First-principles data

CrSi in P213, (001) surface, 11.4 Å film
functional: DFT-LDA
remark: doubtful
E$_{vac}$ − E$_{F}$: 4.65 eV
lab value: CrSi (P213): work function = 3.47 eV (298 K)

Ga$_{4}$Sc$_{3}$AlO$_{12}$ in P1, #1
functional: DFT (PBEsol)
cell volume per atom: 11.3 Å3/atom

Mg$_{3}$ZnO$_{4}$ in Pm$\bar{3}$m, #221, neutral O-site vacancy (next to 4 Mg and 2 Zn), 32-atom supercell
functional: DFT (PBEsol)
mean outward NN displacement Δr around the defect: -0.032 Å
maximum host-atom displacement Δr$_{max}$: 0.223 Å

NbWCr$_{2}$N$_{2}$ in P4/nmm, #129, (1 0 0) surface, t$_{film}$ = 9.0 Å
functional: r2SCAN meta-GGA
remark: doubtful
mean density of states in a window of roughly ±0.2 eV centred on E$_{F}$: 0.616 states/eV per atom

In2O3 in Pbcn, (010) surface, 5.5 Å film
functional: r2SCAN meta-GGA
computed E$_{gap}$: 1.08 eV
lab value: bulk In2O3 (cubic bixbyite, Ia-3): band gap = 2.9 eV

In4Ga3AlN8 in Cm, neutral In vacancy (site 1 of 4), 32-atom cell
functional: r2SCAN meta-GGA
total spin moment m$_{s}$ of the cell: 3 μ_B
highest spin magnetic moment among all atomic sites: 0.599 μ_B

Al$_{2}$AsSb in P3m1, #156
functional: r2SCAN meta-GGA
cell volume per atom: 26.1 Å3/atom

elemental silicon-I, (0 0 1) surface, film thickness: 8.2 Å, termination: H
functional: PET-OMAD-S (machine-learned potential)
surface energy γ relative to the bulk crystal and gas-phase H$_{2}$: 0.414 J/m^2

TaSn4S10 in P-3m1
functional: rVV10
mean density of states in a window of roughly ±0.4 eV centred on E$_{F}$: 0.175 states/eV per atom

TaSn$_{2}$S$_{3}$Se$_{3}$, I substituting for S (site 1 of 3) in a sheet, 1 out of 9
functional: r2SCAN meta-GGA
mean density of states in a window of roughly ±0.4 eV centred on E$_{F}$: 0.253 states/eV per atom

ZrO2 in Pca21, (100) surface, 5.3 Å film
functional: DFT-LDA
computed E$_{gap}$: 3.59 eV
lab value: bulk ZrO2 (P21/c): band gap = 5.5 eV

In$_{2}$GaAl$_{2}$Sb$_{5}$ in Imm2, #44
functional: DFT (PBE)
E$_{form}$: -0.14 eV atom⁻¹

Mg7Ge7C2N12 in P-1, close pair
functional: PET-OMat-S (machine-learned potential)
pair interaction energy (negative = attractive): 0.114 eV

Si$_{3}$Ge$_{2}$Sn in Imm2, #44, (1 0 0) surface, film thickness: 8.0 Å, termination: H
functional: r2SCAN meta-GGA
valence band maximum below the vacuum level: 4.56 eV

HfZrSi$_{2}$ in P2$_{1}$/m, #11, (1 0 0) surface, t$_{film}$ = 10.6 Å
functional: vdW-DF
remark: doubtful: it includes the strain energy of another functional's geometry
specific surface energy: 1.69 J/m^2

face-centered cubic elemental rhodium, (1 1 1) surface, t$_{film}$ = 6.6 Å
functional: r2SCAN meta-GGA
specific surface energy: 2.22 J/m^2

Ge$_{3}$Sn in R3m, #160, (11$\bar{2}$0) surface, film thickness: 4.2 Å, termination: H
functional: DFT (PBE)
CBM depth below vacuum: 3.42 eV

chromium silicon tritelluride, ultrathin sheet
functional: HSEsol
CBM depth below vacuum: 4.37 eV

VFe, (110) film, about 10 Å thick, with Ti for the outermost V
functional: DFT (PBE)
avg. NN distance r$_{NN}$: 2.406 Å
thickness d from the bottommost to the topmost atom: 8.520 Å
separation between a replacement atom and the closest atom in the rest of the thin film: 2.526 Å

cubic strontium difluoride in Fm$\bar{3}$m, #225, (1 1 0) surface, t$_{film}$ = 4.1 Å
functional: DFT (PBE)
specific surface energy: 0.60 J/m^2
lab value: SrF2 (fluorite, Fm-3m): surface energy = 0.42 J/m² (controlled cleavage)

FeCoNi in Imm2, (100) surface, 3.7 Å film
functional: EAM (force field)
specific surface energy: 2.05 J/m^2

Si$_{9}$C in R3m, #160
functional: PET-MAD-S 1.6 (machine-learned potential)
E$_{form}$: 0.19 eV atom⁻¹

PdPtSn8 in C222, (100) surface, 6.4 Å film
functional: r2SCAN meta-GGA
E$_{vac}$ − E$_{F}$: 4.21 eV

carbon in Fd$\bar{3}$m, #227, (1 1 0) surface, film thickness: 18.9 Å, termination: H
functional: PBE+D3
CBM depth below vacuum: 1.00 eV